Q: What does LDA give for tetragonal ZrAl$_2$Si in No. 139?
A: The volume is 16.2 Å³ per atom.

Task: estimate the r2SCAN result for rhombohedral W$_2$GaC in No. 160 (-1.2% biaxial strain in the (0001) plane).
Answer: volume 13.0 Å³ per atom

Task: estimate the MACE-MPA-0 (machine-learned potential) result for MnFe2Pt in R-3m (remark: not the ground state).
Answer: volume 12.9 Å³ per atom

Task: estimate the LDA result for tetragonal NbCo$_3$Al$_2$ in No. 123 (at 10 GPa).
Answer: volume 11.3 Å³ per atom

Q: What does PET-OMat-S+D3(BJ) (machine-learned potential) give for InAl3P4 in I-42m?
A: The volume is 21.4 Å³ per atom.

Task: estimate the PET-OMAD-S (machine-learned potential) result for CdHg2S3 in I-4m2.
Answer: volume 25.1 Å³ per atom

Task: estimate the HSE06+D3 result for trigonal PSI in No. 156.
Answer: volume 24.5 Å³ per atom

Q: What does PET-OMAD-S+D3(BJ) (machine-learned potential) give for trigonal SrCaPCl in No. 156?
A: The volume is 29.0 Å³ per atom.

Q: What does r2SCAN give for tetragonal AlSb in No. 136?
A: The volume is 31.1 Å³ per atom.
When AlSb (F-43m) is measured, the volume is 28.86 Å³/atom (diffraction).

Task: estimate the r2SCAN result for tetragonal AuCu in No. 141.
Answer: volume 14.6 Å³ per atom
Experiment gives AuCu (P4/mmm) a volume of 14.39 Å³/atom (diffraction).

Q: What does PBEsol give for orthorhombic Ag$_2$InSn$_3$ in No. 42?
A: The volume is 22.7 Å³ per atom.

Q: What does LDA give for YGa in Cmcm?
A: The volume is 22.4 Å³ per atom.
As measured, it has a volume of 23.79 Å³/atom (diffraction).

Q: What does mBEEF give for orthorhombic Rb$_2$Li$_2$TeSe in No. 74 (-1% uniaxial strain along [001])?
A: The volume is 29.6 Å³ per atom.

Task: estimate the MACE-MPA-0 (machine-learned potential) result for tetragonal CdAl$_2$Te$_4$ in No. 125.
Answer: volume 31.1 Å³ per atom

Q: What does PBEsol+D3(BJ)-ATM give for cubic ZnSnF$_6$ in No. 225?
A: The volume is 15.7 Å³ per atom.
Measurements on ZnSnF6 (R-3) find a volume of 13.55 Å³/atom (diffraction).

Q: What does PBEsol give for Sr2AgAuO4 in C2/m (-0.5% biaxial strain in the (100) plane)?
A: The volume is 15.2 Å³ per atom.